1. InGa4P5 (space group R3m), +1% uniaxial strain along [0001]: DFT-PBEsol lowest optical phonon at the zone centre (negative if imaginary) 47.45 cm⁻¹
2. orthorhombic La<sub>2</sub>PtSi<sub>3</sub> (space group No. 44): PET-OMAD-S (machine-learned potential) (remark: without LO-TO splitting) highest zone-center phonon 411 cm⁻¹
3. trigonal Al<sub>6</sub>N<sub>5</sub>P (space group No. 157): DFT-PBEsol volume 12 Å³ per atom
4. cubic YScAg<sub>2</sub> (space group No. 225): hybrid DFT (HSE06) bulk modulus 74 GPa
5. orthorhombic WRh (space group No. 51): r2SCAN+SOC density of states within about 0.2 eV of the Fermi level 0.697 states/eV per atom, mean Fermi velocity 5.177 10⁵ m/s
6. InCdBiBr6 (space group P312): DFT-PBEsol bulk modulus 16 GPa
7. Mg2Cd3SeS4 (space group Cm): PET-MAD-S 1.6 (machine-learned potential) formation energy -1.1 eV per atom
8. Ta2Al (space group P-62m): DFT-PBEsol density of states within about 0.2 eV of the Fermi level 0.941 states/eV per atom
9. ZnTe (space group P42/mnm): DFT (LDA) (remark: without LO-TO splitting) highest zone-center phonon 211 cm⁻¹; vs measured: ZnTe (zinc blende, F-43m): highest zone-centre phonon 177 cm⁻¹ (single crystal, 300 K, off-resonance Raman)
10. tetragonal LaRh<sub>2</sub>Si<sub>2</sub>N (space group No. 139), +3% biaxial strain in the (100) plane: DFT (r2SCAN) volume 16 Å³ per atom
11. trigonal Cd<sub>2</sub>OS (space group No. 156): DFT-PBEsol (remark: without LO-TO splitting) highest zone-center phonon 412 cm⁻¹
12. tetragonal AgHg<sub>2</sub>GaS<sub>4</sub> (space group No. 121), +2% biaxial strain in the (001) plane: hybrid DFT (HSE06) calculated band gap 1.2 eV
13. trigonal CsTlHfF<sub>6</sub> (space group No. 149): DFT-PBEsol volume 24 Å³ per atom
14. Y3CoZn2 (space group P4/mmm): DFT-PBEsol (remark: without LO-TO splitting) highest zone-center phonon 186 cm⁻¹
15. monoclinic HfTaWMo (space group No. 6): HSE12s calculated band gap 0.0 eV
16. tetragonal MgPt<sub>2</sub>In (space group No. 139), +1.5% biaxial strain in the (001) plane: DFT (r2SCAN) volume 17 Å³ per atom
17. hexagonal Au<sub>2</sub>Sb (space group No. 194): hybrid DFT (HSE06) (remark: doubtful: it includes the strain energy of another functional's geometry) formation energy 0.1 eV per atom
18. orthorhombic Zr<sub>2</sub>AlSi<sub>2</sub> (space group No. 71): MACE-MPA-0 (machine-learned potential) bulk modulus 135 GPa
19. orthorhombic BGaAl<sub>3</sub>As<sub>5</sub> (space group No. 44): B1WC calculated smallest direct gap 1.635 eV
20. orthorhombic TaWMo<sub>2</sub>P<sub>4</sub> (space group No. 42): DFT (LDA) volume 14 Å³ per atom
21. hexagonal Mg<sub>4</sub>IrAuSn<sub>2</sub> (space group No. 187): LAK density of states within about 0.2 eV of the Fermi level 0.213 states/eV per atom
22. orthorhombic SnGe<sub>2</sub>N<sub>4</sub> (space group No. 74), +1% biaxial strain in the (010) plane: PET-OMat-S (machine-learned potential) volume 12 Å³ per atom
23. orthorhombic AlHI (space group No. 71), on the lattice of InHI: M05-2X calculated smallest direct gap 4.365 eV
24. zinc-blende ZnSe (space group F-43m): DFT-PBEsol mean lattice thermal conductivity at 300 K 19.95 W/(m K), mean lattice thermal conductivity at 300 K with a single isotope of each element 21.00 W/(m K); vs measured: thermal conductivity 19 W/(m K) (sphalerite)